{"formula": "Pt (platinum)", "sg": "R-3m, No. 166", "case": "-1% (0001) biaxial strain", "measured": "unstrained Pt (Fm-3m): volume = 15.09 Å³/atom (diffraction)", "xc": "PET-MAD-S 1.6 (machine-learned potential)", "volume [Å³/atom]": 15}
{"formula": "ordered Ga0.5Al0.5Se", "sg": "P-6m2, No. 187", "case": "-2% (0001) biaxial strain", "xc": "rev-vdW-DF2", "volume [Å³/atom]": 24}
{"formula": "Ti2Pt3", "sg": "Cmcm, No. 63", "xc": "hybrid DFT (HSE06)", "volume [Å³/atom]": 15}
{"formula": "AlB2-type zirconium diboride", "case": "uniaxially strained by +1% along [0001]", "measured": "unstrained ZrB2 (P6/mmm): volume = 10.18 Å³/atom (diffraction)", "xc": "DFT (PBEsol)", "volume [Å³/atom]": 10}
{"formula": "Al6NP4As", "sg": "P3m1, No. 156", "case": "under an applied pressure of 8 GPa", "xc": "rSCAN", "volume [Å³/atom]": 18}
{"formula": "Pb2HgZn2Se5", "sg": "R3m, No. 160", "xc": "DFT (r2SCAN)", "volume [Å³/atom]": 30}
{"formula": "TaRh3", "sg": "P6_3/mmc, No. 194", "measured": "TaRh3 (Pm-3m): volume = 14.38 Å³/atom (diffraction)", "xc": "SevenNet-0 (machine-learned potential)", "volume [Å³/atom]": 15}
{"formula": "Pb2SnSTeSe", "sg": "Cm", "xc": "r²SCANh", "volume [Å³/atom]": 30}
{"formula": "C10H2Cl2O2S2", "sg": "C2/c, No. 15", "xc": "HSE06+D3", "volume [Å³/atom]": 15}
{"formula": "TiPtGe", "sg": "P4/nmm", "case": "+0.75% biaxial strain in the (001) plane", "xc": "PET-OMAD-S (machine-learned potential)", "volume [Å³/atom]": 18}
{"formula": "LuNi5", "sg": "P6/mmm", "measured": "volume = 13.39 Å³/atom (diffraction)", "xc": "DFT-LDA", "remark": "doubtful", "volume [Å³/atom]": 12}
{"formula": "Ag2AlO4", "sg": "I4_1/a, No. 88", "xc": "DFT (PBEsol)", "volume [Å³/atom]": 11}